Calculated properties

With HSE06, we obtain for alpha-quartz SiO2 (P3221) (+2.25% shear strain between [1-100] and [0001]) (remark: without LO-TO splitting) a maximum zone-center phonon frequency (no LO-TO splitting) of 1188 cm-1. When unstrained SiO2 (P3221) is measured, the highest zone-centre phonon is 1157 cm⁻¹ (1.5 K, infrared reflectivity fit).

With PET-OMat-S (machine-learned potential), we obtain for MgIn2GeN4 (I-42m) a volume of 14.0 Å³/atom.

Calculations on In2GaSe3 (C2/m) with PET-OMat-S+D3(BJ) (machine-learned potential) yield a volume of 27.5 Å³/atom.

With rev-vdW-DF2, we obtain for CaHfSb (P4/nmm) a DOS near EF (about ±0.2 eV) of 0.362 states/eV per atom.

Calculations on MgZn3S4 (Amm2) with MS0 yield a calculated minimum vertical band gap of 3.020 eV. As measured, Zn0.75Mg0.25S (alloy, P63mc) has a band gap of 3.95 eV (film, 300 K, optical transmission).

With SOGGA, we obtain for TaW2 (Fd-3m) (at the lattice parameters of TaV2) a calculated bandgap energy of 0.00 eV.

Calculations on HfTiMoCu (F-43m) with r2SCAN yield an intrinsic resistivity at 300 K of 19.3 μΩ cm.

With PBEsol, we obtain for PbGe (Cm) a DOS near EF (about ±0.2 eV) of 0.317 states/eV per atom.

Calculations on iron platinum (Amm2) with r2SCAN+rVV10 yield a magnetic moment of 1.74 μB per atom. In the lab, FePt (P4/mmm) shows a saturation moment per atom of 1.7 μB (magnetization).

With rSCAN, we obtain for V2Rh (Fd-3m) a volume of 13.2 Å³/atom.

Calculations on CaCuC2 (Amm2) with HSE06 yield a formation energy from the elements of 0.11 eV/atom.

With r2SCAN, we obtain for Ca2ZnN2 (C2/m) a volume of 16.3 Å³/atom. When Ca2ZnN2 (I4/mmm) is measured, the volume is 16.26 Å³/atom (diffraction).

With r2SCANh, we obtain for La6IrO12 (R-3) (+2.4% uniaxial strain along [0001]) a magnetic moment of 0.16 μB per atom.

Calculations on K2CaPbO4 (P2/m) with r2SCAN yield a total (electronic + ionic) dielectric constant of 12.1.

Calculations on Si2CGe (Pmm2) with r2SCAN yield a DOS near EF (about ±0.2 eV) of 0.066 states/eV per atom.

Calculations on Ti4TaWAl6 (C2/m) with WC yield a calculated bandgap energy of 0.00 eV.